Computed values

According to HSEsol, ordered MgSiP0.5Sb1.5 [No. 5] has a volume of 26.9 Å^3/atom.
At the LDA level, AgPdSn2 [P4/mmm] (remark: doubtful: it relaxed to a cell whose proportions differ from the given one's by over 8%) shows a volume of 19.4 Å^3/atom.
According to PBEsol, CuIn2AsSe2 [No. 119] has a volume of 25.5 Å^3/atom.
According to PBEsol, Sc2ZrGa [Pmm2] has a volume of 20.5 Å^3/atom.
At the r2SCAN+rVV10 level, Cs2KCuF6 [No. 225] shows a volume of 17.5 Å^3/atom.
At the HSE06 level, La2Si2O7 [C2/m] shows a volume of 14.7 Å^3/atom. In the lab, La2Si2O7 (P-1) shows a volume of 13.17 Å³/atom (diffraction).
According to PET-MAD-S 1.6 (machine-learned potential), CdZn2S3 [Cc] has a volume of 21.3 Å^3/atom.
At the optB88-vdW level, SrPtGa2Si [No. 107] shows a volume of 20.3 Å^3/atom.
At the rMS-RPBEl level, MgZrNi4 [F-43m] shows a volume of 13.2 Å^3/atom.
At the GFN1-xTB (tight binding) level, laitakarite (Bi4Se3) shows a volume of 27.4 Å^3/atom. In experiments on it, the volume is 30.08 Å³/atom (diffraction).
According to r2SCAN, CdAlBiTe [No. 160] has a volume of 33.6 Å^3/atom.
At the AM05 level, D019 Ti3In [P63/mmc] shows a volume of 17.5 Å^3/atom.
At the BEEF-vdW level, FrCsTiCl6 [No. 216] shows a volume of 34.1 Å^3/atom.
At the PET-OMat-S (machine-learned potential) level, HfZr2MoN4 [I4/mmm] shows a volume of 11.5 Å^3/atom.
At the HSE06 level, ordered Mg0.4Hg0.2Zn0.4Se [No. 160] shows a volume of 25.7 Å^3/atom.
At the r2SCAN level, CdCN2 [No. 122] (-1.5% equibiaxial strain in (100)) shows a volume of 16.7 Å^3/atom. Measurements on unstrained CdCN2 (R-3m) find a volume of 13.10 Å³/atom (diffraction).
According to vdW-DF3-opt2, β-MoB [Cmcm] (+3.6% biaxial strain in the (100) plane) has a volume of 10.8 Å^3/atom. In the lab, unstrained MoB (I41/amd) shows a volume of 10.23 Å³/atom (diffraction).
According to PBEsol, Sr2AlTaO6 [No. 87] has a volume of 11.7 Å^3/atom.
At the HSE06 level, SrCa5Te6 [No. 12] shows a volume of 33.3 Å^3/atom.
According to HSE06, Hg3Mg2Zn2Se7 [No. 1] has a volume of 26.6 Å^3/atom.
According to PET-MAD-S 1.6 (machine-learned potential), Ta3Nb3As3Sb2P [No. 5] has a volume of 18.5 Å^3/atom.
At the LDA level, La3SbBiAs [No. 15] (at 2 GPa) shows a volume of 30.9 Å^3/atom.
According to PBEsol, Cu3TaS2Te2 [Cmm2] (-1.5% uniaxial strain along [010]) has a volume of 22.3 Å^3/atom.
According to r2SCAN, GeC [R-3m] (+3% biaxial strain in the (10-10) plane) has a volume of 13.0 Å^3/atom.
At the LDA level, Mg2ZnN2 [No. 139] (-3.6% equibiaxial strain in (100)) shows a volume of 10.9 Å^3/atom.
At the LDA level, NaFeS2 [No. 12] (remark: not the ground state; doubtful) shows a volume of 17.4 Å^3/atom. Experimentally, NaFeS2 (I222) has a volume of 22.84 Å³/atom (diffraction).
At the WC level, TaNbC [No. 69] shows a volume of 12.8 Å^3/atom.
According to rVV10, Zr3PtSe8 [No. 164] has a volume of 25.0 Å^3/atom.
At the WC level, elpasolite Cs2NaYBr6 shows a volume of 35.6 Å^3/atom. In the lab, it shows a volume of 36.12 Å³/atom (diffraction).
At the MACE-MPA-0 (machine-learned potential) level, W2GaC [No. 194] shows a volume of 13.1 Å^3/atom.
According to r2SCAN, ZrMoN2 [Amm2] has a volume of 11.1 Å^3/atom.
At the HSE06 level, CdZnSi2As4 [I-4] shows a volume of 22.8 Å^3/atom.